r2SCAN gives Ti<sub>3</sub>B<sub>4</sub>N (R-3m, #166) a shear modulus of elasticity of 213 GPa and a modulus of elasticity of 505 GPa.

r2SCAN predicts that Na<sub>5</sub>LiB<sub>6</sub>O<sub>12</sub> (C2, #5) has a mass per unit volume of 2.50 g/cm³, an E<sub>hull</sub> (compound itself excluded from the hull) of 23 meV atom⁻¹ and an E<sub>coh</sub> of 5.69 eV atom⁻¹.

r2SCAN+rVV10 predicts that LiZr2Ir2CuSn2 (R3m) (remark: with spin-orbit coupling) has an E<sub>hull</sub> (compound itself excluded from the hull) of 52 meV atom⁻¹.

r2SCAN+rVV10 gives α-MnS (Fm-3m, #225) (remark: without LO-TO splitting) a highest Γ-point phonon frequency of 186 cm^-1. When it is measured, the highest zone-centre phonon is 185 cm⁻¹ (rock salt, infrared reflectance).

r2SCAN predicts that SrNi<sub>9</sub> (P-3, #147) (remark: the magnetic order is undecided) has a largest local moment of 0.80 μ_B, a saturation magnetization of 0.00 T, an absolute value of the spin polarization at E<sub>F</sub> of 0.00 % and a min(E<sub>non</sub>-FM) − E<sub>FM</sub> of -1 meV per magnetic atom.

r2SCAN gives zeta-Ta<sub>4</sub>C<sub>3</sub> a V/N of 12.3 Å^3/atom.

r2SCAN predicts that MgGa<sub>4</sub>Al<sub>3</sub> (P4/mmm, #123) has a mass per unit volume of 4.68 g/cm³, an E<sub>hull</sub> (compound itself excluded from the hull) of 101 meV atom⁻¹ and a density of states at the Fermi level of 0.39 per eV per atom.

r2SCAN with the gap of HSE06, with independent particles predicts that MgS<sub>2</sub> (Pa-3, #205) has a film extinction coefficient at 193 nm of 0.29 and a film refractive index at 193 nm of 3.41.

r2SCAN+rVV10 gives AgBiTe<sub>2</sub> (R-3m, #166) a mass per unit volume of 8.18 g/cm³, an E<sub>hull</sub> (compound itself excluded from the hull) of 13 meV atom⁻¹ and an E<sub>coh</sub> of 2.87 eV atom⁻¹. Experiment gives AgBiTe2 (phase not stated) a density of 8.14 g/cm³ (X-ray density).

HSE06 predicts that Li<sub>2</sub>CN<sub>2</sub> (R-3, #148) has a calculated E<sub>g</sub> (direct) of 4.72 eV.

r2SCAN+rVV10 predicts that LuScTe<sub>2</sub> (P-3m1, #164) has a calculated band-gap energy of 0.00 eV.

r2SCAN predicts that La<sub>3</sub>AgIn<sub>2</sub>Te<sub>8</sub> (I-42d, #122) has a mass per unit volume of 6.07 g/cm³, an E<sub>hull</sub> (compound itself excluded from the hull) of 65 meV atom⁻¹ and an E<sub>coh</sub> of 3.82 eV atom⁻¹.